DFT results

compound, symmetry, case, method, result, observed
Ba₄Ta₂O₉, P6₃/m, -2.4% strain applied along the [1-100] axis, SevenNet-l3i5 (machine-learned potential), average volume per atom 18.2 A^3/atom, unstrained Ba4Ta2O9 (P63/m): volume = 17.83 Å³/atom (diffraction)
lead tungsten oxide, I4₁/amd, -, r2SCAN meta-GGA, hole effective mass (harmonic mean over directions) 0.725 m0; isotropic shear modulus μ (Hill approximation) 17.70 GPa; Hill Young's modulus EH 49.06 GPa; C11 118.8 GPa; C12 34.03 GPa, -
ordered Sn₂CTe₀.₅Se₀.₅, P-6m2, -, HSE06 hybrid DFT, formation energy 0.71 eV per atom, -
C₃Cl₃N₃, C2/c, under 2 GPa pressure, SevenNet-0+D3(BJ) (machine-learned potential), average volume per atom 15.2 A^3/atom, C3Cl3N3 (Pmmn) at ambient pressure: volume = 21.63 Å³/atom (diffraction)
ordered Ga₀.₆₂₅Al₀.₃₇₅Te₀.₃₇₅Se₀.₆₂₅, P3m1, under 1 GPa pressure, MVS, CBM effective mass 0.58 m0, -
GaBP₂, P-4m2, -, GW (G₀W₀@HSE06), calculated band gap 1.56 eV, -
RePt3, P63/mmc, -, r2SCAN meta-GGA, compression modulus 304 GPa, -
CdGeTe, P3m1, -, rVV10, formation energy 0.00 eV per atom, -
MnAl2Si, P63/mmc, -, MACE-MPA-0 (machine-learned potential), isotropic shear modulus μ (Hill approximation) 65.67 GPa; Hill Young's modulus EH 170.4 GPa; C11 224.9 GPa; C12 135.7 GPa; C13 64.51 GPa; C33 281.9 GPa, -
Zr3S, P6322, -, DFT-LDA, formation energy -0.95 eV per atom, -
ordered Mg₀.₂₅Cd₀.₂₅Zn₀.₂₅Hg₀.₂₅Te, Pmm2, +1% strain applied along the [010] axis, DFT (PBEsol), average volume per atom 32.4 A^3/atom, -
CaSnN₂, P4/nmm, -, DFT (PBEsol), CBM effective mass 0.18 m0, -